First-principles data

- rhombohedral CdO6PbSb2 [R3]: DFT-r2SCAN (remark: without LO-TO splitting) ω_max(Γ) 676 cm-1
- orthorhombic Ta-Cr compound Ta7Cr [Cmmm]: DFT-HSE06 (remark: without LO-TO splitting) ω_max(Γ) 241 cm-1
- monoclinic Ba2Cu3AgO4 (barium copper silver oxide) [C2/m], -2% uniaxial strain along [010]: DFT-PBEsol (remark: without LO-TO splitting) ω_max(Γ) 616 cm-1
- cubic indium(III) nitride, at 2.5 GPa: PET-OMat-S (machine-learned potential) (remark: without LO-TO splitting) ω_max(Γ) 448 cm-1 [experiment: InN (F-43m): highest zone-centre phonon = 457 cm⁻¹ (film, Raman scattering)]
- Zr4GeSi [I422], -1.5% biaxial strain in the (100) plane: HISS (remark: without LO-TO splitting) ω_max(Γ) 342 cm-1
- orthorhombic Hf-Zr-Co-Zn compound HfZrCo2Zn [Imm2], +2.25% uniaxial strain along [010]: DFT-r2SCAN (remark: without LO-TO splitting) ω_max(Γ) 252 cm-1
- Y2ScInN4 [P4/mmm], +1.5% biaxial strain in the (001) plane: vdW-DF3-opt1 (remark: without LO-TO splitting) ω_max(Γ) 503 cm-1
- tetragonal MgZn2O3 (magnesium zinc oxide) [I-4m2], at 6 GPa: DFT-PBEsol (remark: without LO-TO splitting) ω_max(Γ) 606 cm-1
- rhombohedral TiNbC2 (titanium niobium carbide) [R3m], on the lattice of TiCrC2: DFT-r2SCAN (remark: without LO-TO splitting) ω_max(Γ) 874 cm-1
- cubic Zr3NbO8 (zirconium niobium oxide) [P-43m]: DFT-r2SCAN (remark: without LO-TO splitting) ω_max(Γ) 661 cm-1
- Ba2CuO2F [R-3m]: vdW-DF-cx (remark: without LO-TO splitting) ω_max(Γ) 621 cm-1
- CsCl-type cobalt monosilicide [Pm-3m], -2.25% biaxial strain in the (001) plane: DFT-r2SCAN (remark: without LO-TO splitting) ω_max(Γ) 307 cm-1 [experiment: unstrained CoSi (B20 cubic, P213): highest zone-centre phonon = 423.4 cm⁻¹ (single crystal, 40 K, inelastic neutron scattering)]